Computed values

- high-temperature tetragonal NbPO5: MACE-MPA-0 (machine-learned potential) E_f -2.60 eV per atom
- tetragonal ordered Cd0.5Zn0.5Te (P-4m2): PBEsol volume 30.7 A^3/atom
- tetragonal ScNbO4 (P-4m2): PBEsol theoretical E_gap 1.83 eV; vs measured: ScNbO4 (monoclinic wolframite-type, P2/c): band gap = 4.8 eV (powder, UV-vis diffuse reflectance)
- triclinic NiZn2V6O18 (P-1): r2SCAN magnetic moment per atom 0.07 μB per atom
- Cs2Pb2ClBr5 (Fmm2): PBEsol longest Br bond length in the first coordination shell 2.976 Å
- trigonal TaSiC2 (P3m1): PBEsol E_f -0.01 eV per atom
- InN, -3.6% equibiaxial strain in (11-20): MACE-MPA-0 (machine-learned potential) wavenumber of the lowest-lying optical phonon at the Brillouin zone centre (negative if imaginary) 87.47 cm-1
- tetragonal HfWSe5 (I4mm): AM05 E_f -0.13 eV per atom
- tetragonal BiFeO3 (P4mm): PBE+U maximum site-projected spin moment 4.092 μ_B; vs measured: BiFeO3 (R3c): ordered moment = 3.8 μB (for Fe, approximate)
- orthorhombic LaAu (Cmcm), external pressure of 0.5 GPa: PBE density of states within about 0.2 eV of the Fermi energy 0.720 states/eV per atom, average Fermi velocity 4.412 10⁵ m/s
- rhombohedral Y2O3 (R-3c), -0.8% equibiaxial strain in (11-20): WC (remark: doubtful) hole eff. mass (directional harmonic avg.) 1.814 m₀
- rock salt CdSe, NaCl-type starting structure: PBE+D3(BJ) K0 69 GPa; vs measured: bulk modulus = 74 GPa (6-coordinate, high-pressure phase)